hybrid DFT (HSE06) gives Mn2Cu2O7 [C2/c, No. 15] a calculated minimum direct band gap of 2.52 eV.
hybrid DFT (HSE06) predicts that KSr2IO6 [P21/c] has a calculated minimum direct band gap of 4.89 eV, a calculated band-gap energy (incl. SOC) of 4.69 eV and a calculated minimum direct band gap with spin-orbit coupling of 4.90 eV.
hybrid DFT (HSE06) predicts that TiCuKSeS2 [P21/m, No. 11] has a calculated minimum direct band gap of 0.61 eV, a calculated band-gap energy (incl. SOC) of 0.52 eV and a calculated minimum direct band gap with spin-orbit coupling of 0.60 eV.
hybrid DFT (HSE06) gives YCe2K3S6 [C2/m, No. 12] a calculated minimum direct band gap of 2.96 eV.
hybrid DFT (HSE06) predicts that NaIrCl4 [C2/m] has a calculated minimum direct band gap of 3.35 eV, a calculated band-gap energy (incl. SOC) of 2.97 eV and a calculated minimum direct band gap with spin-orbit coupling of 3.27 eV.
hybrid DFT (HSE06) predicts that W6NaCCl18 [P1, No. 1] has a calculated minimum direct band gap of 1.07 eV.
hybrid DFT (HSE06) predicts that VBeRb2S4 [Fddd, No. 70] has a calculated minimum direct band gap of 1.84 eV.
GW (G0W0 from r²SCAN) gives 3R-MoSe2 [R3m] a calculated minimum direct band gap of 1.81 eV, a Z_VBM of 0.74, a quasiparticle weight at the conduction band minimum of 0.75, a calculated band-gap energy (incl. SOC) of 1.25 eV and a calculated minimum direct band gap with spin-orbit coupling of 1.70 eV. Measurements on MoSe2 (3-layer polytype, R3m) find an optical gap of 1.4 eV (nanostructure, 2 layers, 4 K, photoluminescence). Measurements on MoSe2 (P63/mmc) find a smallest direct gap of 1.47 eV (single crystal, optical absorption).
GW (G0W0 from r²SCAN) gives PtK2H4 [P42/mnm, No. 136] a calculated minimum direct band gap of 5.80 eV, a Z_VBM of 0.78, a quasiparticle weight at the conduction band minimum of 0.84, a calculated band-gap energy (incl. SOC) of 5.46 eV and a calculated minimum direct band gap with spin-orbit coupling of 5.48 eV.
r²SCAN+U predicts that PtMgCuO4 [Imma, No. 74] has a calculated minimum direct band gap of 0.50 eV and a calculated band-gap energy (incl. SOC) of 0.42 eV.
DFT (r2SCAN) predicts that Cs2Na3TlO4 [P21/c] has a calculated minimum direct band gap of 2.04 eV and a calculated band-gap energy (incl. SOC) of 2.04 eV.
r²SCAN+rVV10 gives C4H16N2O10 [P-1, No. 2] a calculated minimum direct band gap of 4.67 eV.
hybrid DFT (HSE06) predicts that CuLuKS3 [Cmcm, No. 63] has a calculated minimum direct band gap of 0.73 eV.
hybrid DFT (HSE06) predicts that PuCs2O2F4 [C2/m, No. 12] has a calculated minimum direct band gap of 4.00 eV.
hybrid DFT (HSE06) gives CaTlRbF4 [I4mm, No. 107] a calculated minimum direct band gap of 5.48 eV, a calculated band-gap energy (incl. SOC) of 5.24 eV and a calculated minimum direct band gap with spin-orbit coupling of 5.24 eV.
hybrid DFT (HSE06) gives C12H8F6O3 [P-1, No. 2] a calculated minimum direct band gap of 4.20 eV and a calculated band-gap energy (incl. SOC) of 4.20 eV.